DFT results

## Ag3AuAl4S2Te6 (space group P1)
vdW-DF-cx results
directionally averaged hole effective mass (harmonic mean): 0.263 mₑ

## Hg4MgSeTe4 (space group No. 44), (010) surface, t_film = 9.1 Å
LDA results
remark: doubtful: it includes the strain energy of another functional's geometry
E_surf: 0.36 J m⁻²

## CoPt2Ni2Si4 (space group P3m1)
PET-OMat-S (machine-learned potential) results
bulk modulus B_0: 138 GPa

## cryolite-type sodium hexafluorovanadate(III), hafnium replacing vanadium, sublattice concentration 1/4
GGA-PBEsol results
net spin magnetisation per cell: 7 μB
maximum local spin moment: 1.869 μB

## RuFe3Y2As2P2 (space group No. 5)
MACE-MPA-0 (machine-learned potential) results
Hill-averaged shear modulus G_H: 69.50 GPa
polycrystalline Young's modulus (Hill): 179.2 GPa
maximum zone-centre vibrational frequency of the computational cell: 372.2 cm^-1
energy of mixing ΔE_mix (reference states: YRu2AsP and YFe2AsP, both in space group I4mm): 11.20 meV per atom
Voigt-Reuss-Hill Poisson ratio ν_VRH: 0.289
longitudinal sound speed in the polycrystalline material: 5.714 km/s

## Pt3Mg5 (space group No. 140)
HSE06 results
remark: doubtful: it includes the strain energy of another functional's geometry
formation energy from the elements: -0.78 eV/atom

## Ga2In3AsSb4 (space group No. 1), silicon replacing indium (next to 1 As and 3 Sb), sublattice concentration 1/9
optB88-vdW results
remark: doubtful: it includes the strain energy of another functional's geometry
ΔE_sub: 0.96 eV

## HfTlSe2Cl (space group No. 11), (100) surface, t_film = 8.2 Å
HSE06 results
mean nearest-neighbor separation: 2.655 Å
slab thickness between the outermost nuclei: 6.358 Å
minimum interatomic distance: 2.415 Å

## powellite (calcium molybdenum oxide), lutetium replacing calcium, with 12.5% lutetium
LC-ωPBE results
remark: doubtful: the run may have ended in a false, metastable or unconverged electronic or spin state
calculated widest gap in the density of states around E_F: 5.729 eV
calculated E_LUMO − E_HOMO: 0.000 eV
maximum local spin moment: 0.270 μB
measured: undoped CaMoO4 (tetragonal scheelite, I41/a): band gap = 4.5 eV (single crystal, optical absorption)

## Pd5BiSe2, In substituting for Bi in a sheet, 1 in 4
HSE06 results
DOS near E_F (about ±0.4 eV): 0.365 states/eV per atom

## Ag2SnSbTe4 (space group P2/m), Bi substituting for Sb, 1 in 4
r²SCAN results
DOS near E_F (about ±0.4 eV): 0.274 states/eV per atom

## AsSCl (space group No. 156)
LDA results
directionally averaged hole effective mass (harmonic mean): 0.865 mₑ

## Sr2RbCsCl6 (space group No. 65)
HSEsol results
electron effective mass m*: 0.42 mₑ

## SnSi4C (space group Imm2)
GGA-PBEsol results
cell volume per atom: 18.3 Å³ per atom

## Cu2HfSi2 (space group No. 139), zinc replacing silicon, sublattice concentration 1/10
PET-OMat-S (machine-learned potential) results
ΔE_sub: 0.37 eV

## Y2Ge2O7 (space group P43212)
SevenNet-0+D3(BJ) (machine-learned potential) results
second-order elastic constant C44: 36.74 GPa
Voigt-Reuss-Hill Poisson ratio ν_VRH: 0.330
longitudinal sound speed in the polycrystalline material: 6.456 km/s
transverse elastic wave velocity in the polycrystal: 3.255 km/s
Debye temperature (elastic): 458.9 K

## NiCu8 (space group I4/mmm), Mn substituting for Cu (next to 10 Cu and 2 Ni), 1 in 24
GGA-PBEsol results
ΔE_sub: 0.34 eV

## AuMnO3 (space group No. 11), neutral interstitial hydrogen, 30-atom supercell
rMS-RPBEl results
remark: not the ground state
net spin magnetisation per cell: 24.99 μB
maximum local spin moment: 3.977 μB

## CrTi2Zr2N5 (space group No. 160), neutral nitrogen vacancy (next to 6 Ti), 40-atom supercell
r2SCAN+rVV10 results
DOS near E_F (about ±0.4 eV): 0.352 states/eV per atom
electron spin polarization in an energy window around E_F: -5.99 %
net spin magnetisation per cell: 9.021 μB
maximum local spin moment: 2.421 μB

## Al3CuNi (space group No. 160), (11-20) surface, t_film = 4.2 Å
HSE06 results
remark: doubtful
DOS near E_F (about ±0.2 eV): 0.498 states/eV per atom

## VMg6CaO8 (space group No. 123), neutral magnesium vacancy (site 1 of 3), 32-atom supercell
r2SCAN+D3(BJ)-ATM results
net spin magnetisation per cell: 4 μB
maximum local spin moment: 1.668 μB

## H3OBr (space group No. 160), 2D sheet, number of layers: 2
rVV10 results
remark: doubtful
IP: 7.63 eV

## IrTa4 (space group No. 87), (100) surface, t_film = 3.6 Å
GGA-PBEsol results
E_surf: 2.91 J m⁻²

## BiSb2GaTe6 (space group P1), sheet, 1 layer
HSE06 results
calculated energy gap: 1.09 eV